We ran DFT-LDA on FeSe2 in P63/mmc (remark: doubtful: it includes the strain energy of another functional's geometry) and found that its ΔHf is -0.3 eV per atom. Measurements on FeSe2 (Pnnm) find a formation enthalpy of -109 kJ/mol (give or take 0.052, at 298 K). When LaScB2O6 in R-3, No. 148 is calculated with r2SCAN meta-GGA, the ΔHf is -3.3 eV per atom. When W4BS in I-4m2, No. 119 is calculated with DFT (PBE), the ΔHf is 0.4 eV per atom. When LaPt2Zn in P63/mmc, No. 194 is calculated with MACE-MPA-0 (machine-learned potential), the ΔHf is -0.9 eV per atom.